Simulation summary

Calculations on RuAl2 (I4/mmm) with BLYP yield a calculated bandgap energy of 0.00 eV. Experiment gives RuAl2 (Fddd) a band gap of 0.3 eV (polycrystal, 95% dense, Arrhenius fit of resistivity above 500 K).
Calculations on CdZn3GeO6 (R3m, No. 160) with GW (G0W0@HSE06) yield a calculated bandgap energy of 1.63 eV.
Calculations on KFeAlH6 (P312) with LDA yield a calculated bandgap energy of 1.01 eV.
Calculations on FeCo4Pt6Ni (Pmm2, No. 25) with HSE (remark: doubtful: the cell isn't fully relaxed) yield a calculated bandgap energy of 0.00 eV.
Calculations on ilmenite NiTiO3 (R-3) (at 4 GPa) with r²SCANh yield a calculated bandgap energy of 3.44 eV.
With r²SCAN-L, we obtain for MnAl2Si (P6_3/mmc, No. 194) a calculated bandgap energy of 0.00 eV.
Calculations on Mo3Cd (Pm-3n, No. 223) with HISS yield a calculated bandgap energy of 0.00 eV.
Calculations on Ti3W3Al2C4 (P3m1, No. 156) with WC yield a calculated bandgap energy of 0.00 eV.
With rev-vdW-DF2, we obtain for gamma-GeTe (Pnma) a calculated bandgap energy of 0.41 eV. In experiments on GeTe (R3m), the optical gap is 0.5 eV.
Calculations on CN (Pnnm, No. 58) (at 16 GPa) with LDA (remark: doubtful: the k-points may have missed a band edge, or a crossing of bands) yield a calculated bandgap energy of 4.13 eV.
With HSE, we obtain for BaAg2GeS3Se (P2_1, No. 4) a calculated bandgap energy of 1.59 eV.
With HSE, we obtain for RbFeO6I (P312) a calculated bandgap energy of 3.02 eV.
Calculations on PbSrAsBr (R3m, No. 160) (on the lattice of PbSrPBr) with HSE yield a calculated bandgap energy of 1.87 eV.
Calculations on La4GePTe2 (P2/m, No. 10) with r²SCAN yield a calculated bandgap energy of 0.00 eV.
Calculations on Ti5Co2 (C2/c, No. 15) (+2% uniaxial strain along [010], other dimensions held) with HSE yield a calculated bandgap energy of 0.00 eV.
Calculations on Ru2SiGe (P2_1, No. 4) with HSE yield a calculated bandgap energy of 0.63 eV. In experiments on RuSi0.5Ge0.5 (alloy, P213), the band gap is 0.2 eV (electrical transport).
Calculations on SnHg4SeTe4 (Imm2, No. 44) with HISS+SOC yield a calculated bandgap energy of 0.85 eV.
Calculations on CoAlF6 (R-3) with r²SCAN yield a calculated bandgap energy of 0.00 eV.
Calculations on Sn5S4Se6 (C2/m) with r²SCAN0 yield a calculated bandgap energy of 2.42 eV. Experiment gives SnS0.8Se1.2 (alloy, P-3m1) an optical gap of 1.53 eV (300 K, piezoreflectance).
With optB88-vdW, we obtain for TiBi (P6_3/mmc, No. 194) (started as P63/mmc) a calculated bandgap energy of 0.00 eV.
Calculations on Ga4Al3P6As (R3m, No. 160) (+1% biaxial strain in the (10-10) plane) with HSE yield a calculated bandgap energy of 1.97 eV.
Calculations on Al2PSb (I-42d) (-2.4% uniaxial strain along [100], other dimensions held) with GGA-PBEsol yield a calculated bandgap energy of 1.04 eV.
Calculations on Sn2Hg2ZnSe5 (I-4m2, No. 119) with SCAN yield a calculated bandgap energy of 0.40 eV.
With LDA, we obtain for Rb2PdPtO4 (Amm2, No. 38) (-1.2% biaxial strain in the (100) plane) a calculated bandgap energy of 0.00 eV.